{"formula": "B4P3As", "sg": "I-42m", "case": "uniaxial strain ε = -2% along [001]", "xc": "DFT (PBEsol)", "min. optical phonon freq. at Γ (imag. as negative) [cm-1]": 251.1}
{"formula": "Pb2GeO4", "sg": "I4/mmm", "xc": "LAK", "median energy of optical transitions [eV]": 6.592}
{"formula": "Zr4PdNi", "sg": "I422", "xc": "PET-OMat-S (machine-learned potential)", "average volume per atom [Å³/atom]": 19.4}
{"formula": "Mn2Au5", "sg": "C2/m", "case": "treated as non-magnetic", "xc": "r2SCAN meta-GGA", "average volume per atom [Å³/atom]": 16.1, "measured": "Mn2Au5 (C2/m): volume = 16.67 Å³/atom (diffraction)"}
{"formula": "stannite BeCu2SnSe4", "xc": "HSE06 hybrid DFT", "computed Eg [eV]": 0.62}
{"formula": "TaNb2N3", "sg": "Immm", "xc": "r2SCAN meta-GGA", "maximum first-shell N–neighbour separation r_max [angstrom]": 2.286}
{"formula": "zincblende MgSe", "case": "shear strain of +1.12% between the [001] and [110] directions", "xc": "r2SCAN meta-GGA", "directional harmonic mean hole mass ⟨1/mh*⟩⁻¹ [m0]": 0.571, "strain energy [meV per atom]": 0.269, "stress in shear [GPa]": 0.292}
{"formula": "TlCuSe", "sg": "P63/mmc", "xc": "WC", "remark": "doubtful: differences from other cells or methods may come from unequal k-meshes, smearings or other settings", "bulk modulus K [GPa]": 48}
{"formula": "TiNi4S4", "sg": "I-42m", "xc": "MS1", "average volume per atom [Å³/atom]": 15.6}
{"formula": "CoF2", "sg": "Pa-3", "case": "parallel spins", "xc": "r²SCAN-L", "average volume per atom [Å³/atom]": 10.4, "measured": "CoF2 (P42/mnm): volume = 11.68 Å³/atom (diffraction)"}
{"formula": "SrHOBr", "sg": "P63mc", "xc": "HSE06 hybrid DFT", "formation energy per atom [eV atom⁻¹]": -2.15}
{"formula": "GaCuSO", "sg": "R3m", "xc": "MACE-MPA-0 (machine-learned potential)", "formation energy per atom [eV atom⁻¹]": -0.78}
{"formula": "Mo2ZnN", "sg": "P63/mmc", "xc": "DFT (PBEsol)", "elastic stiffness coefficient c33 [GPa]": 391.2, "elastic stiffness coefficient c44 [GPa]": 135.8, "Poisson's ratio νH in the Hill approximation": 0.348, "polycrystalline P-wave velocity [km s⁻¹]": 6.121, "shear sound speed (polycrystalline) [km s⁻¹]": 2.957, "θD from elastic constants [K]": 428.1}
{"formula": "Pb2IrBiO6", "sg": "R-3", "xc": "HSE06 hybrid DFT", "remark": "doubtful: a missing or small moment may come from starting with too little spin, or none", "formation energy per atom [eV atom⁻¹]": -0.80}
{"formula": "CdSn4Se5", "sg": "I4/m", "xc": "HSE06 hybrid DFT", "computed Eg^dir [eV]": 0.379}
{"formula": "HgGaBr4", "sg": "P-1", "xc": "GW (G₀W₀@r²SCAN)", "computed Eg [eV]": 4.22}